DFT results

At the HSE06 hybrid DFT level, hexagonal TaRuCo in P6_3/mmc (remark: without LO-TO splitting) shows an ω_max(Γ) of 285 cm⁻¹. In the lab, GaAs (P63mc) shows a highest zone-centre phonon of 267 cm⁻¹ (nanostructure, Raman scattering at room temperature). At the PET-OMAD-S+D3(BJ) (machine-learned potential) level, wurtzite GaAs (+1.5% biaxial strain in the (11-20) plane) (remark: without LO-TO splitting) shows an ω_max(Γ) of 261 cm⁻¹. According to DFT (PBEsol), rhombohedral PbMnF6 in R-3 (on the lattice of PbReF6) (remark: without LO-TO splitting) has an ω_max(Γ) of 585 cm⁻¹. At the rVV10 level, monoclinic TaPtSe3Te in Cm (-2.4% biaxial strain in the (100) plane) (remark: without LO-TO splitting) shows an ω_max(Γ) of 247 cm⁻¹. At the DFT (PBEsol) level, orthorhombic Cd2ZnTe3 in Cmc2_1 (remark: without LO-TO splitting) shows an ω_max(Γ) of 183 cm⁻¹. According to r2SCAN meta-GGA, monoclinic ordered AuGaSe0.5Te1.5 in C2 (remark: without LO-TO splitting) has an ω_max(Γ) of 215 cm⁻¹. As measured, unstrained ZnS (F-43m) has a highest zone-centre phonon of 276.9 cm⁻¹ (inelastic neutron scattering at room temperature). At the DFT (PBEsol) level, zinc blende ZnS in F-43m (+6.75% shear strain between [110] and [001]) (remark: without LO-TO splitting) shows an ω_max(Γ) of 284 cm⁻¹. At the HSE06 hybrid DFT level, rhombohedral Ti3Mo2 in R-3m (+2% biaxial strain in the (0001) plane, other dimensions held) (remark: without LO-TO splitting) shows an ω_max(Γ) of 258 cm⁻¹. In experiments on Cu3N (cubic anti-ReO3, Pm-3m), the highest zone-centre phonon is 629.1 cm⁻¹ (film, FTIR reflectivity and transmissivity). According to PBEsol+U, Cu3N in Pm-3m (remark: without LO-TO splitting) has an ω_max(Γ) of 679 cm⁻¹. According to HSE06 hybrid DFT, tetragonal Ti2MoAu in P4/mmm (remark: without LO-TO splitting) has an ω_max(Γ) of 327 cm⁻¹. At the DFT (PBEsol) level, orthorhombic Ti2NbGe6 in C222 (remark: without LO-TO splitting) shows an ω_max(Γ) of 285 cm⁻¹. At the PET-OMat-S+D3(BJ) (machine-learned potential) level, trigonal HgCd5S3Se3 in P3m1 (remark: without LO-TO splitting) shows an ω_max(Γ) of 282 cm⁻¹.